Simulation summary

Calculations on Mo₃TlS₃ (P6₃/m) with DFT-HSE06 yield a theoretical min. direct gap of 0.59 eV, a mass per unit volume of 6.45 g/cc and an energy above the convex hull of competing phases of -39 meV atom⁻¹.
With DFT-HSE06, we obtain for CsCdAuS2 (Cmme) a theoretical min. direct gap of 3.50 eV, a mass per unit volume of 5.68 g/cc and an energy above the convex hull of competing phases of 1 meV atom⁻¹.
Calculations on HgCsF (Pnma) with DFT-HSE06 yield a theoretical min. direct gap of 3.35 eV.
With DFT-HSE06, we obtain for ZnTmCsSe₃ (Cmcm) (remark: 4f levels left out) a theoretical min. direct gap of 3.13 eV.
With DFT-HSE06, we obtain for orthorhombic perovskite cesium strontium chloride a theoretical min. direct gap of 6.82 eV.
Calculations on SnYLi (F4̄3m) with DFT-HSE06 yield a theoretical min. direct gap of 1.17 eV.
With DFT-HSE06, we obtain for TlAlSi2S6 (P1) a theoretical min. direct gap of 4.20 eV.
Calculations on Cs2CrSiN4 (F-43m) with DFT-HSE06 yield a theoretical min. direct gap of 1.74 eV.
Calculations on Ca₄SrSe₅ (I4/mmm) with DFT-HSE06 yield a theoretical min. direct gap of 3.01 eV.
With DFT-HSE06, we obtain for PbSbO2I (Cmcm) a theoretical min. direct gap of 2.81 eV. In the lab, PbSbO2I (alloy, I4/mmm) shows a band gap of 2.48 eV (UV/Vis diffuse reflectance).
With DFT-HSE06, we obtain for Ga(IO3)3 (P63) a theoretical min. direct gap of 4.68 eV and a theoretical Eg (with SOC) of 4.58 eV. When it is measured, the band gap is 3.94 eV (powder, optical measurement) and the optical gap is 3.94 eV (at an unstated temperature, by optical measurement).
With DFT-PBE, we obtain for zirconium tetraiodide (ZrI₄) (P2/m) a theoretical min. direct gap of 0.53 eV.